DFT results

In the lab, FeS (P-62c) shows a volume of 15.10 Å³/atom (diffraction). Calculations on FeS (space group P-6m2) with DFT-PBEsol (remark: not the ground state) yield a volume of 12.7 Å³/atom.
With DFT (r2SCAN), we obtain for Bi3Li4SbSr4 (space group No. 107) (under uniaxial strain of -0.75% in the [100] direction) a volume of 28.9 Å³/atom.
With DFT-PBEsol, we obtain for Co9FeIn2N3 (space group No. 164) a volume of 10.6 Å³/atom.
With rVV10, we obtain for CTe2 (space group No. 64) a volume of 33.1 Å³/atom.
When unstrained C14H8Hg2I4S6 (P-1) is measured, the volume is 17.91 Å³/atom (100 K, diffraction). With HSE06+D3, we obtain for C14H8Hg2I4S6 (space group No. 2) ((001) biaxial strain, ε = +2.25%) a volume of 19.4 Å³/atom.
Experimentally, unstrained SiO2 (C2/c) has a volume of 11.45 Å³/atom (diffraction). With DFT (r2SCAN), we obtain for coesite (SiO2) (space group C2/c) (-0.8% biaxial strain in the (010) plane) a volume of 11.3 Å³/atom.
With DFT (r2SCAN), we obtain for Ag4S2SiSnTe4 (space group No. 8) (under uniaxial strain of +3.6% in the [010] direction) a volume of 28.7 Å³/atom.
Calculations on VCu8 (space group I4/mmm) (+4.5% uniaxial strain along [001]) with DFT (r2SCAN) (remark: not the ground state) yield a volume of 12.1 Å³/atom.
With MACE-MPA-0 (machine-learned potential), we obtain for GdNi2P2 (space group No. 139) (under uniaxial strain of +1.6% in the [100] direction) a volume of 14.5 Å³/atom.
Calculations on CaCuOS (space group No. 186) with DFT (r2SCAN) yield a volume of 16.5 Å³/atom.
With DFT-PBEsol, we obtain for Au5Cu3 (space group P4/mmm) a volume of 14.9 Å³/atom.
With DFT (r2SCAN), we obtain for CHf2N4Ti3 (space group No. 107) a volume of 10.6 Å³/atom.
Calculations on CMn2 (space group No. 58) (90° magnetic spiral) with DFT-PBEsol yield a volume of 9.0 Å³/atom.
With EAM (force field), we obtain for AuFePt6 (space group No. 139) a volume of 14.7 Å³/atom.
Calculations on AlLa2O2 (space group No. 139) with MACE-MPA-0 (machine-learned potential) yield a volume of 22.5 Å³/atom.
In the lab, unstrained TiS2 (C2/m) shows a volume of 39.12 Å³/atom (diffraction). With DFT (r2SCAN), we obtain for cubic TiS2 (space group Fd-3m) (+1% biaxial strain in the (110) plane) a volume of 20.0 Å³/atom.
With r²SCAN-L, we obtain for As2CoMo (space group No. 194) a volume of 15.1 Å³/atom.
Calculations on LaPdAs (space group I41md) with hybrid DFT (HSE06) yield a volume of 22.6 Å³/atom.
With DFT-PBEsol, we obtain for A-site-ordered perovskite Cu3O12V4Y (remark: doubtful) a volume of 9.5 Å³/atom.
With r²SCAN+rVV10, we obtain for Pt2S4Se2Sn (space group No. 156) a volume of 21.0 Å³/atom.
With optPBE-vdW, we obtain for Mg2Hf2Pt4SbAs3 (space group C2) (-1.6% biaxial strain in the (001) plane) a volume of 20.1 Å³/atom.
With PET-OMat-S (machine-learned potential), we obtain for Al3Rh2 (space group No. 164) a volume of 15.6 Å³/atom.
With r²SCAN+D3(BJ), we obtain for AgC4N3 (space group Ima2) (at 4 GPa) a volume of 13.2 Å³/atom.
With DFT-PBEsol, we obtain for Br5IrK2 (space group No. 123) a volume of 32.2 Å³/atom.
With DFT-PBEsol, we obtain for Au2SnSrZn (space group No. 22) (atomic ordering with I-4m2 symmetry) a volume of 22.6 Å³/atom.
Calculations on BaCu2Se4Si (space group No. 23) with DFT (r2SCAN) yield a volume of 25.5 Å³/atom.
With SevenNet-0 (machine-learned potential), we obtain for CaF6Re (space group No. 148) (under uniaxial strain of -2.4% in the [0001] direction) (remark: doubtful) a volume of 19.2 Å³/atom.
Calculations on IrB (space group Cmcm) (+3% biaxial strain in the (010) plane) with DFT (r2SCAN) yield a volume of 11.9 Å³/atom.
With EAM (force field), we obtain for FePdPt2 (space group No. 47) a volume of 13.8 Å³/atom.
With DFT (r2SCAN), we obtain for β-CNb2 (space group No. 162) (under uniaxial strain of -1% in the [11-20] direction) a volume of 14.0 Å³/atom.
With r²SCAN+SOC, we obtain for Rh7Ti (space group No. 225) ((110) biaxial strain, ε = +2%) a volume of 14.2 Å³/atom.
Calculations on Ga8Se5S3 (space group P3m1) (at 0.5 GPa) with r²SCAN+D3(BJ) yield a volume of 23.0 Å³/atom.